Simulation summary

With r²SCAN, we obtain for monoclinic Ca₃Au₉Sn₂(001) in C2/m (d_slab = 13.4 Å) a WF of 3.65 eV.
With MACE-MPA-0 (machine-learned potential), we obtain for tetragonal La₄YSn₃(101) in I4/mcm (d_slab = 5.6 Å) a surface energy of 0.73 J m⁻².
Calculations on monoclinic Co₈BC₃ in C2/m with HSE yield a DOS near EF (about ±0.4 eV) of 0.199 states/eV per atom, an electron spin polarization in an energy window around EF of -34.79 % and a highest spin magnetic moment among all atomic sites of 1.322 μB.
With HISS, we obtain for trigonal Cd₂ZnSe₃(10-10) in P31m (d_slab = 18.8 Å) a calculated direct band gap of 2.484 eV. Experiment gives bulk Cd2ZnSe3 (alloy, P63mc) a band gap of 1.99 eV (295 K, photoluminescence).